Computed values

At the PBEsol level, WSe$_{3}$ (tungsten triselenide) (space group P6/mmm) (at 8 GPa) shows an atomic volume of 28.5 Å^3/atom.
At the PBE level, ordered Zr$_{0.5}$Ti$_{0.5}$Si$_{0.5}$Ge$_{0.5}$ (space group Pm) shows an atomic volume of 17.1 Å^3/atom.
At the PET-OMAD-S (machine-learned potential) level, Mo$_{2}$Ru$_{2}$CN$_{3}$ (space group P3m1) (at 8 GPa) shows an atomic volume of 9.8 Å^3/atom.
In experiments on unstrained ZrO2 (P42/nmc), the volume is 11.13 Å³/atom (diffraction). According to PET-MAD-S 1.6 (machine-learned potential), tetragonal zirconia (+2% uniaxial strain along [110]) has an atomic volume of 11.5 Å^3/atom.